Computed values

rhombohedral GaAlAsSb (space group No. 160); rev-vdW-DF2; atomic volume 26.6 Å3/atom
tetragonal Ba2BiNbO6 (space group No. 123), at 7.5 gigapascals; PBEsol; atomic volume 14.8 Å3/atom
R8 Ge; PET-MAD-S 1.6 (machine-learned potential); atomic volume 20.9 Å3/atom [experiment: Ge (Fd-3m): volume = 22.63 Å³/atom (diffraction)]
B2 CoTi (space group Pm-3m); r2SCAN; atomic volume 13.3 Å3/atom